Compound  Symmetry  System  Method  Remark  Result  lab value
HfZrTa2Ge2  I4mm  -1% uniaxial strain along [110]  HSE06 hybrid DFT  -  computed band gap 0.0 eV  -
Ba2Ca2AgAu3Bi4  Cm  -  r2SCAN meta-GGA  doubtful: it includes the strain energy of another functional's geometry  formation energy -0.8 eV/atom  -
3R β-CuCNS  R3m  uniaxially strained by +1% along [11-20]  GGA-PBEsol  without LO-TO splitting  highest zone-center phonon 2161 cm-1  unstrained CuCNS (3-layer polytype, R3m): highest zone-centre phonon 2173 cm⁻¹ (powder, Raman)
Ta3Nb3MoW2Mn3  Imm2  -  r2SCAN meta-GGA  -  volume 16 Å³/atom  -
ordered Hf0.5Ti0.5SiO4  C222  uniaxially strained by -0.75% along [010]  PET-MAD-S 1.6+D3(BJ) (machine-learned potential)  -  mean lattice thermal conductivity at 300 K 3.681 W/(m K); mean lattice thermal conductivity at 300 K with a single isotope of each element 3.686 W/(m K)  -
ordered TiMoS2.5Te1.5  P3m1  -  MS-B86bl  -  computed band gap 0.0 eV  -
TaTi3  I4/mmm  using the TaAl3 cell parameters  TM  -  density of states within about 0.2 eV of the Fermi level 1.408 states/eV per atom; mean Fermi velocity 2.745 10⁵ m/s  -
scandium(III) telluride  C2/c  at 4 gigapascals  BEEF-vdW  -  volume 28 Å³/atom  Sc2Te3 (Fddd) at ambient pressure: volume 29.41 Å³/atom (298 K, diffraction)
In2Al2P3As  R3m  +1.5% biaxial strain in the (0001) plane  PET-OMAD-S (machine-learned potential)  -  volume 24 Å³/atom  -
PbGe12Si3  P3m1  -  GGA-PBEsol  -  formation energy 0.1 eV/atom  -
Ti2MnTl  P4/mmm  -  r2SCAN meta-GGA  -  density 9.012 g/cm³; mean distance to the nearest neighbour 2.682 Å; mean distance from Tl to its 12 nearest neighbours 3.036 Å  -
V2Ni  Fmmm  -  GGA-PBEsol  -  bulk modulus 215 GPa  -
calcium metavanadate  C2/m  -  DD-RSH-CAM  -  computed band gap 6.2 eV  -
FePtCoNi5  P4/mmm  -  r²SCAN+rVV10  -  magnetic moment 1.1 μB/atom  -
BaLaNO  R3m  +1% biaxial strain in the (10-10) plane  GGA-PBEsol  -  volume 20 Å³/atom  -
Na2SiSeO6  R3  -  r2SCAN meta-GGA  without LO-TO splitting  highest zone-center phonon 777 cm-1  -
In5ScN6  P31m  -  PET-OMat-S (machine-learned potential)  without LO-TO splitting  highest zone-center phonon 567 cm-1  -
ZrSiGe2O8  Immm  at 5 gigapascals  r2SCAN meta-GGA  -  lattice constant a 5.867 Å; lattice constant b 6.162 Å; lattice constant c 6.420 Å; density 5.618 g/cm³; mean distance to the nearest neighbour 1.839 Å; mean distance from the Si site to its 6 nearest neighbours 1.824 Å  -
ordered ZrSe1.5Te0.5  P-6m2  -  MS2  doubtful: it includes the strain energy of another functional's geometry  formation energy -1.2 eV/atom  -
Li3RhO4  Cmmm  +2% biaxial strain parallel to (010)  r²SCAN+D3(BJ)  -  magnetic moment 0.0 μB/atom  -
Au5Sn  C2  -  r2SCAN meta-GGA  -  volume 18 Å³/atom  Au5Sn (R32): volume 17.88 Å³/atom (diffraction)
Nb2MoCN2  Amm2  -  PET-MAD-S 1.6 (machine-learned potential)  -  volume 11 Å³/atom  -
LaYGa2Ge2  P-3m1  -  MS2  doubtful: the cell's symmetry or starting geometry may have kept it from a lower structure  density of states within about 0.2 eV of the Fermi level 0.291 states/eV per atom  -
ScCu4Ga  Cmmm  -  PET-OMAD-S (machine-learned potential)  -  shear modulus (Hill average) 56.69 GPa; Young's modulus (Hill average) 146.8 GPa; Poisson's ratio (Hill average) 0.295; longitudinal speed of sound in a polycrystal 5.147 km/s; transverse speed of sound in a polycrystal 2.774 km/s; elastic Debye temperature 383.9 K  -